Experiment gives MoCl3 (C2/c) a volume of 22.32 Å³/atom (diffraction). At the PBE0 level, molybdenum(III) chloride (R-3c) (remark: not the ground state) shows a volume of 22.9 Å³ per atom.

According to PET-OMat-S (machine-learned potential), Nb3Ru6MnFe2 (Immm) has a volume of 14.9 Å³ per atom.

At the r2SCAN meta-GGA level, CaLaRhCo (Amm2) (remark: doubtful: it relaxed to a cell whose proportions differ from the given one's by over 8%) shows a volume of 23.9 Å³ per atom.

According to r2SCAN meta-GGA, ordered In1.5Ga0.5SSe2 (P1) has a volume of 27.8 Å³ per atom.